Simulation summary

- Nb (Fddd, #70), ε_biax = -0.75% in the (010) plane: PBEsol longest Nb–neighbour distance in the first coordination sphere 3.016 Å, strain component in the direction normal to (010) 0.935 %
- GaAl3As3Sb (Cm, #8), under biaxial strain of -1.5% in the (100) plane, other dimensions fixed: GFN1-xTB (tight binding) (remark: without LO-TO splitting) highest-frequency Γ mode without LO–TO splitting 380 cm-1
- VAuAl (P6_3/mmc, #194): r²SCAN (remark: not the ground state) crystallographic density D_x 9.606 g/cm³, average nearest-neighbor distance ⟨d_NN⟩ 2.637 Å, cell parameter a 4.421 Å, cell parameter along the c axis 5.614 Å, avg. NN distance at the V site (14 neighbors) 2.898 Å
- ZrTiC (Pmmn, #59): r²SCAN+rVV10 calculated energy gap 0.00 eV
- Zn5S2Te3 (Imm2, #44): MS1 conduction-band effective mass 0.12 mₑ
- GaAl3P3Sb (Cm, #8), -3% [010] uniaxial strain, lateral dimensions fixed: PET-OMat-S (machine-learned potential) lowest zone-centre optic mode frequency (negative when imaginary) 53.45 cm-1
- La2Rh3Au (R-3m, #166): PBEsol lowest zone-centre optic mode frequency (negative when imaginary) 51.68 cm-1, ρ_ab (phonon-limited, 300 K) 42.99 μΩ cm, phonon resistivity ρ_ph parallel to c at T = 300 K 42.55 μΩ cm, electron-phonon interaction constant lambda 0.466, average distance an electron travels between collisions at 300 K 3.539 nm
- Al2ScSn (P4/mmm), on the lattice of Mg2ScSn: WC+SOC density of states within about 0.2 eV of the Fermi energy 0.544 states/eV per atom
- YPtAg (Cmcm, #63): r²SCAN cell parameter a 4.533 Å, b-axis lattice constant 9.628 Å, cell parameter along the c axis 5.610 Å, crystallographic density D_x 10.63 g/cm³, average nearest-neighbor distance ⟨d_NN⟩ 2.865 Å
- MgZnPt2O6 (R3, #146): PBEsol (remark: doubtful) relative permittivity ε_r (electronic contribution, averaged over directions) 9.849, polarization-averaged long-wavelength refractive index 3.138
- Ga4N3As (P3m1), -3% uniaxial strain along [1-100]: r²SCAN cell parameter a 3.295 Å, cell parameter along the c axis 11.35 Å, crystallographic density D_x 6.045 g/cm³, average nearest-neighbor distance ⟨d_NN⟩ 2.002 Å, shortest As nearest-neighbour distance 2.294 Å, longest As–neighbour distance in the first coordination sphere 2.473 Å
- PtCuPSe2 (Cmc2_1, #36), in the PtCuPS2 lattice: r²SCAN density of states within about 0.2 eV of the Fermi energy 0.064 states/eV per atom
- K2ZnCdSTe2 (Cm, #8): HSE06 calculated E_g^dir 2.530 eV
- SrCaTi2N4 (P4mm): r²SCAN+D3(BJ)-ATM atomic volume 13.8 Å³ per atom
- YInSe3 (P3m1, #156): LDA m_h* (harmonic average over directions) 0.470 mₑ
- InAlN2 (R-3m, #166), at 10 GPa: r²SCAN-L atomic volume 10.0 Å³ per atom
- elpasolite K2LiAlH6, under biaxial strain of +1.6% in the (001) plane, other dimensions fixed: r²SCAN average nearest-neighbor distance ⟨d_NN⟩ 2.013 Å, shortest Li nearest-neighbour distance 2.108 Å, longest Li–neighbour distance in the first coordination sphere 2.167 Å
- TiNb2 (I4/mmm): r²SCAN density of states within about 0.2 eV of the Fermi energy 1.727 states/eV per atom, avg. Fermi velocity v_F 3.308 10⁵ m/s, Drude ħω_p (rms average over x, y and z) 6.140 eV, ab-plane unscreened plasma frequency 6.663 eV, unscreened plasma frequency along c 4.930 eV, ρ × λ (directional average) 5.212 10⁻¹⁶ Ω m²
- Cs2AuI (Fm-3m): rSCAN calculated energy gap 3.28 eV
- Ti2S2SeTe (P3m1, #156): BEEF-vdW enthalpy of formation -1.11 eV per atom
- Ta5V (P4/mmm, #123): HSE06 density of states within about 0.2 eV of the Fermi energy 1.127 states/eV per atom
- HgZn3Se2Te2 (P3m1, #156), [11-20] axis strained uniaxially by +3%: BLYP atomic volume 30.7 Å³ per atom
- TaNb2N3 (P-62c): r²SCAN enthalpy of formation -1.35 eV per atom
- ullmannite-type IrSbS: r²SCAN atomic volume 18.7 Å³ per atom; vs measured: IrSbS (Pca21): volume = 18.23 Å³/atom (diffraction)